DFT results

Q: What does DFT (PBEsol) give for Br₄GeSr₄ (P4̄3m)?
A: The E_form is -1.51 eV atom⁻¹.

Q: What does DFT (PBE) give for VMoS4 (P-6m2) (on the lattice of TaMoS4)?
A: The electronic density of states near the Fermi level (within about 0.2 eV) is 0.252 states/eV per atom, the spin polarization around the Fermi energy is -52.44 % and the largest single-site spin moment (m_max) is 0.988 Bohr magnetons.

Q: What does vdW-DF-cx give for HfO₄V (R3̄m) (remark: doubtful: it includes the strain energy of another functional's geometry)?
A: The E_form is -2.90 eV atom⁻¹.

Task: estimate the DFT (PBEsol) result for Ag2CuSn (Pmm2).
Answer: electronic density of states near the Fermi level (within about 0.2 eV) 0.260 states/eV per atom

Q: What does PET-OMAD-S (machine-learned potential) give for rhombohedral Sb (R3̄m)?
A: The atomic volume is 29.8 Å³/atom.
As measured, it has a volume of 29.96 Å³/atom (4 K, diffraction).

Q: What does DFT (r2SCAN) give for GeSiW (Amm2) (+2% axial strain in the [010] direction)?
A: The atomic volume is 14.4 Å³/atom.

Task: estimate the DFT (PBEsol) result for HfN₃TiZr (Imm2) (biaxially strained by -1.5% in the (001) plane).
Answer: atomic volume 10.7 Å³/atom

Task: estimate the DFT (PBE) result for CoFe₂Ni (Fm3̄m) (at 6 GPa).
Answer: magnetization M 2.02 μB per atom

Q: What does DFT (PBE) give for Zr3Co8Al (R3m)?
A: The cell parameter a is 4.836 Å and the cell length c is 23.71 Å.

Q: What does PET-OMat-S (machine-learned potential) give for beta-tin-type InSb (I-4m2)?
A: The E_form is -0.01 eV atom⁻¹.
As measured, InSb (zincblende, F-43m) has a formation enthalpy of -30.5 kJ/mol, or -0.158 eV/atom (300 K).

Q: What does PET-OMat-S (machine-learned potential) give for Co₂Ge (Pnma) (under uniaxial strain of -2.25% in the [100] direction, other dimensions fixed)?
A: The ΔE vs. the undeformed cell is 5.470 meV/atom and the uniaxial stress (tension positive) is -7.027 GPa.

Task: estimate the DFT (PBE) result for KNbS₃ (R3m) (+1.5% axial strain in the [0001] direction).
Answer: atomic volume 24.3 Å³/atom